According to GGA-PBEsol, the (10-10) surface of PtB (P-3m1) (10.6 Å film) has a density of states within about 0.2 eV of the Fermi energy of 0.247 states/eV per atom.
At the SCAN level, orthorhombic ordered BaSe0.5Te0.5 (No. 59) shows a calculated smallest valence-to-conduction band gap at the same k-point of 2.038 eV.
At the HISS level, the (100) surface of BeGeN2 (Pna21) (7.7 Å film) shows a calculated smallest valence-to-conduction band gap at the same k-point of 3.290 eV. As measured, bulk BeGeN2 (Pmc21) has a band gap of 4.9 eV (powder, diffuse reflectance).
According to r2SCAN+SOC, a V_Cu^× center (site 2 of 2) in monoclinic intermetallic Cu6Zn6In (No. 12) (26-atom cell, from the pure elements) (remark: doubtful: it includes the strain energy of another functional's geometry) has a formation energy E_f of 0.95 eV.
According to LDA, a (001) slab of tetragonal Na4SnSe4 (sodium tin selenide) (No. 114) (10.9 Å film) has an electron affinity of 4.06 eV.
At the HSE level, the trigonal C4Mo2SiTi(11-20) surface (No. 156) (5.0 Å film) shows a calculated E_gap of 0.28 eV.
According to HSE12s, a Pd_Ag center in cubic intermetallic Zr3Ag (No. 223) (25% Pd) has a density of states within about 0.4 eV of the Fermi energy of 0.904 states/eV per atom.
According to GGA-PBEsol, a P_N center (site 1 of 2) in monoclinic N3OTi8 (No. 12) (1 in 9) has a substitutional energy of 3.01 eV.
At the optB88-vdW level, a Zn_Ga center (5-fold site) in orthorhombic intermetallic LaIrPtGa2 (No. 67) (1 in 12) (remark: doubtful: it includes the strain energy of another functional's geometry) shows a substitutional energy of 0.79 eV.
According to r²SCAN, a Co_Pd center (next to 8 Pd and 4 Sc) in tetragonal intermetallic ScHfPd6 (No. 123) (1 in 24) (remark: doubtful) has a substitutional energy of 1.33 eV.
According to GGA-PBEsol, monoclinic TaNbSnO6 (tantalum niobium tin oxide) (No. 5) has a mean atomic volume of 12.9 Å³ per atom.
At the r²SCAN level, Ti2Cr2AlC3 (P63/mmc) shows a density of states within about 0.4 eV of the Fermi energy of 0.368 states/eV per atom, a spin polarization near EF of 34.81 % and a highest spin moment of any atom of 1.909 μB.
According to GGA-PBEsol, the orthorhombic intermetallic Mg2InBi(100) surface (No. 59) (10.5 Å film) (remark: doubtful: the cell's symmetry or starting geometry may have kept it from a lower structure) has a density of states within about 0.2 eV of the Fermi energy of 0.425 states/eV per atom.
According to rVV10, an ultrathin sheet of monoclinic TiV2Se6 (titanium vanadium selenide) (No. 12) (2 layers) has a density of states within about 0.2 eV of the Fermi energy of 0.389 states/eV per atom, a spin polarization near EF of 30.83 % and a highest spin moment of any atom of 1.062 μB.
At the HISS level, the tetragonal intermetallic Sc3Ru2Au(110) surface (No. 123) (9.2 Å film) shows a density of states within about 0.2 eV of the Fermi energy of 0.485 states/eV per atom.
At the SevenNet-l3i5 (machine-learned potential) level, Sc2Te3 (R-3) shows a K0 of 29 GPa.
At the GGA-PBEsol level, a V_Ge^× center in tetragonal BaAuAgGe2 (barium gold silver germanide) (No. 119) (25-atom cell) shows a density of states within about 0.4 eV of the Fermi energy of 0.381 states/eV per atom.
According to GGA-PBEsol, a Ga_Al center (site 2 of 3) in tetragonal intermetallic Ti4TaAl5 (No. 123) (1 in 20) has a density of states within about 0.4 eV of the Fermi energy of 0.801 states/eV per atom.
At the vdW-DF2 level, cubic Nb4SbSe8 (No. 216) (remark: doubtful: it includes the strain energy of another functional's geometry) shows a ΔEf of -0.60 eV/atom.
According to MEAM (force field), the (11-20) surface of Fe3Co2Ni (P3m1) (3.7 Å film) (remark: not the ground state) has a surface energy per unit area of 2.24 J/m2.
At the GGA-PBEsol level, monoclinic As2BK3 (No. 15) shows a calculated E_gap of 1.38 eV.
At the r²SCAN level, a Zr_Y center in tetragonal intermetallic LaYAgZn (No. 99) (1 in 8) shows a substitutional energy of 0.78 eV.
According to SG4, tetragonal Ga2InRh8Ti2Zn3 (No. 139) has a density of states within about 0.4 eV of the Fermi energy of 0.260 states/eV per atom.
At the r²SCAN level, Hf5TiSn2Ge (Amm2) shows a mean atomic volume of 20.5 Å³ per atom.